formula; symmetry; method; formation energy [eV per atom]; experiment
CaAl₂SiO₆; No. 5; r2SCAN meta-GGA; -3.3; CaAl2SiO6 (calcium-aluminium pyroxene, C2/c): formation enthalpy -786.8 kcal/mol (298 K)
Ag-In compound Ag₅In; No. 155; r2SCAN meta-GGA; 0.0; -
lithium barium manganese sulfide (LiBaMnS₃); No. 11; r2SCAN meta-GGA; -1.6; -
C₂H₆MnO₆S; No. 70; r²SCAN+U+rVV10; -1.0; -
thallium protactinium uranium oxide (Tl₄PaU₃O₁₂); No. 229; r²SCAN+U; -2.8; -
Na3Sc3CrSe8; R-3m; r2SCAN meta-GGA; -1.6; -
Sc-Ga compound Sc₅Ga₃; No. 193; r2SCAN meta-GGA; -0.6; formation enthalpy -475.2 kJ/mol, or -0.6156 eV/atom (powder, 298 K, direct synthesis calorimetry)
Gd3Ru; Pnma; r2SCAN meta-GGA; -0.2; -